Calculated properties

C1 Cd3 Hf9 N2 (space group P-3m1) by HSEsol → calculated band-gap energy 0.00 eV
Ag2RuBr6 (space group R-3) by PBEsol+SOC → calculated band-gap energy 0.00 eV
O3 Sn1 Sr1 (space group R-3) by PBEsol → calculated band-gap energy 2.81 eV [measured: O3 Sn1 Sr1 (Pnma): band gap 3.9 eV (powder, 295 K, UV-Vis-NIR reflectance)]
Mg1 Pb4 Se2 Te3 (space group I4mm) by LC-ωPBE+SOC → calculated band-gap energy 2.88 eV
Cd1 Cr2 O6 V1 (space group R3), R3 chemical order, 12% hetero-pairs by HSE06 → calculated band-gap energy 0.00 eV
Ge2 S1 Se2 Sn1 (space group Imm2) by PBE0 → calculated band-gap energy 0.62 eV
C1 F1 Hg1 O3 Rb1 (space group P-6m2) by PBEsol+D3(BJ) (remark: doubtful: the gap is so narrow that the bands may be crossed or inverted) → calculated band-gap energy 0.07 eV
Co2 Cu3 Zr3 (space group P-62m) by PBEsol → calculated band-gap energy 0.00 eV